Computed values

rutile (titanium(IV) oxide), biaxially strained by +0.75% in the (001) plane by PBEsol (remark: without LO-TO splitting) => ω_max(Γ) 783 1/cm; vs observed: unstrained TiO2 (rutile, P42/mnm): highest zone-centre phonon 826 cm⁻¹ (single crystal, B2g mode)
B4PN3 [P-43m] by PBEsol => B0 290 GPa
niobium(IV) oxide, two-dimensional (2D) nanosheet, biaxially strained in plane by +0.5% by PBE => workfunction 7.01 eV
digallium pentatelluride [I4/m] by PET-OMat-S+D3(BJ) (machine-learned potential) => average volume per atom 30.3 A^3/atom
CoNiGeSi [P21], biaxially strained by -1.5% in the (100) plane by PBE => calculated VBM–CBM gap 0.00 eV
bismuth iron tantalum oxide (BiFeTa2O8) [Cm], uniaxial [010] strain of +1% by PBEsol => lattice constant a 12.63 Å, unit-cell parameter b 3.898 Å, c-axis lattice parameter 6.211 Å, density 8.196 g/cm³, mean distance to the closest neighbouring atom 1.987 Å, minimum distance from O to its nearest neighbors 1.910 Å
silicon(IV) oxide [I41/amd] by PBEsol => B0 237 GPa; vs observed: SiO2 (amorphous, silica glass): bulk modulus 37 GPa
carborundum [P63/mmc] by GFN1-xTB (tight binding) => lowest optical phonon frequency at Γ (imaginary shown as negative) 43.38 1/cm
Ga3As2Sb [Pm] by MACE-MPA-0+D3(BJ) (machine-learned potential) => heat of formation -0.23 eV per atom
ErCrC4 [Pbam] by PBE => heat of formation 0.40 eV per atom
aluminum lead bismuth oxide (AlPb2BiO6) [Fm-3m] by PBE => average volume per atom 13.2 A^3/atom
WTaS2Se2 [P3m1], at the lattice parameters of WReS2Se2 by PBE+D3(BJ) => mean distance to the closest neighbouring atom 2.460 Å, avg. NN distance at the Ta site (6 neighbors) 2.497 Å
HfZrGe2O8 [P2] by GLLB-SC => calculated smallest direct gap 6.362 eV
zinc silicon nitride [P3m1] by PBE+D3 => lowest optical phonon frequency at Γ (imaginary shown as negative) 160.1 1/cm
InTe [P-6m2] by PBE+D3 => calculated VBM–CBM gap 0.20 eV; vs observed: InTe (tetragonal TlSe-type, I4/mcm): band gap 0.4 eV (77 K, scanning tunnelling spectroscopy)
indium gallium nitride (InGa5N6) [Cm], uniaxial [100] strain of +1% by PBE+D3(BJ) => mh* (harmonic average over directions) 0.382 m0